KGaTe2 [C2/m] by DFT-LDA -> calculated VBM–CBM gap 0.00 eV
NiAs-type AlP, germanium on the aluminum site (GeAl), 1 in 36 by DFT-LDA (remark: doubtful: it includes the strain energy of another functional's geometry) -> energy of substitution 1.28 eV
Sc2TiVO6 [R3, No. 146] by r2SCANh (remark: not the ground state) -> calculated max. energy gap near EF 3.019 eV, calculated ε(lowest unoccupied) − ε(highest occupied) 1.547 eV, maximum spin magnetic moment on a single atom 2.234 Bohr magnetons
Rb2TcBr2I4 [C2/m, No. 12] by DFT (PBEsol) -> enthalpy of formation -0.95 eV/atom
CaAuAs [P63mc], (11-20) surface, 8.8 Å film by DFT (PBEsol) -> calculated Eg^dir 0.571 eV
Zr6B3N2 [C2/m, No. 12] by hybrid DFT (HSE06) -> density of states within about 0.4 eV of the Fermi energy 0.275 states/eV per atom
In5N4P [R3m], (11-20) surface, 7.2 Å film by r2SCAN+D4+SOC -> calculated VBM–CBM gap 0.60 eV
Co2AlGa3 [Pn-3m, No. 224] by BEEF-vdW -> density of states within about 0.4 eV of the Fermi energy 0.646 states/eV per atom, ΔE_mix vs. Fm-3m CoAl2 and Fm-3m CoGa2 -1.006 meV/atom
Ti2Ta2C3 [C2/m, No. 12] by PET-OMAD-S (machine-learned potential) -> lowest zone-center optical phonon frequency (negative if imaginary) 150.4 cm^-1
Co2ZnSi, (110)-oriented film, about 11 Å thick (on the ordered crystal's own axes), with Ni for the outermost Co by hybrid DFT (HSE06) (remark: doubtful) -> maximum spin magnetic moment on a single atom 1.310 Bohr magnetons
La2YAlO6 [P2_1/c, No. 14] by DFT (r2SCAN) -> enthalpy of formation -3.69 eV/atom
KCaBrI2 [P2_1/m, No. 11], (010) face, 4.6 Å film by hybrid DFT (HSE06) -> ionization potential 7.32 eV
Mg4AgIn5 [P4/mmm, No. 123] by PET-MAD-S 1.6 (machine-learned potential) -> lowest zone-center optical phonon frequency (negative if imaginary) 20.41 cm^-1
Zr4Au4Al3Ga [P-43m, No. 215] by DFT (r2SCAN) -> enthalpy of formation -0.66 eV/atom
Y2Ag2Te3Se [P-3m1, No. 164] by MACE-MPA-0 (machine-learned potential) -> bulk modulus B0 48 GPa
Na2CoSe2 [Ibam], Au substituting for Co, 1 in 6 by hybrid DFT (HSE06) (remark: not the ground state; doubtful: the run may have ended in a false, metastable or unconverged electronic or spin state) -> total spin magnetic moment of the cell 14 Bohr magnetons, maximum spin magnetic moment on a single atom 2.469 Bohr magnetons
Sr2PdGa3 [P-6m2, No. 187] by DFT (PBEsol) -> atomic volume 24.5 Å^3/atom
Hf3ZrRu4 [Pmmm, No. 47], neutral ruthenium vacancy (VRu) (next to 6 Hf and 2 Zr), 32-atom cell, from the pure elements by PET-OMat-S (machine-learned potential) -> formation energy 2.47 eV
Sc4AuGa3 [P4/mmm, No. 123], neutral gold-on-gallium antisite (AuGa) (site 2 of 2), 32-atom cell, from the pure elements by WC (remark: doubtful: it includes the strain energy of another functional's geometry) -> formation energy -0.47 eV
Mg3Nb6O11 [P-3m1, No. 164], germanium on the magnesium site (GeMg) (6-fold site), 1 in 6 by hybrid DFT (HSE06) -> calculated max. energy gap near EF 1.319 eV, calculated ε(lowest unoccupied) − ε(highest occupied) 1.319 eV
Sc2Ni3Zn [P63/mmc], (10-10) surface, 12.9 Å film by r2SCAN+rVV10 -> electron work function 3.59 eV
ZrPt2S2Te4 [P3m1, No. 156], iodine on the sulfur site (IS) (site 2 of 2), 1 in 8 by OFR2 -> density of states within about 0.4 eV of the Fermi energy 0.396 states/eV per atom
Cs2SrSn2Se4 [C2/m, No. 12] by PET-MAD-S 1.6 (machine-learned potential) -> lowest zone-center optical phonon frequency (negative if imaginary) 25.68 cm^-1
In6GaAlP8 [R3m, No. 160] by hybrid DFT (HSE06) -> calculated max. energy gap near EF 1.453 eV, calculated ε(lowest unoccupied) − ε(highest occupied) 1.453 eV
fergusonite LaNbO4 [C2/c, No. 15], selenium on the oxygen site (SeO) (site 2 of 2), 1 in 16 by hybrid DFT (HSE06) -> calculated max. energy gap near EF 3.446 eV, calculated ε(lowest unoccupied) − ε(highest occupied) 3.446 eV [lab value: undoped LaNbO4 (monoclinic fergusonite, C2/c): band gap 4.35 eV (powder, UV-vis diffuse reflectance)]
InGa3Al2P6 [Pmm2], neutral P vacancy (site 6 of 6), 24-atom cell, from the pure elements by PET-OMat-S (machine-learned potential) -> formation energy 3.34 eV
Hf2Pt9Bi [P4/mmm, No. 123], neutral hafnium-on-platinum antisite (HfPt) (site 3 of 4), 24-atom cell by OFR2 -> density of states within about 0.4 eV of the Fermi energy 0.490 states/eV per atom
NiAuIn2, (11-20)-oriented film, about 8 Å thick, with Sn for the outermost In by hybrid DFT (HSE06) -> density of states within about 0.2 eV of the Fermi energy 0.422 states/eV per atom
ScGeTe, (100) film, about 10 Å thick (on the ordered crystal's own axes) by SCAN+rVV10 -> calculated VBM–CBM gap 0.00 eV
Cs2CaCl2I2 [I4/mmm] by DFT (r2SCAN) -> atomic volume 41.2 Å^3/atom
NiPt [P3m1, No. 156] by MGGAC -> net spin moment 0.61 μB/atom [lab value: Ni0.5Pt0.5 (alloy, Fm-3m): saturation moment per atom 0.22 μB (average moment per atom)]
Y3Au2Ga [P4/mmm, No. 123], scandium on the yttrium site (ScY) (next to 4 Au and 4 Ga), 1 in 12 by DFT (PBEsol) -> density of states within about 0.4 eV of the Fermi energy 0.661 states/eV per atom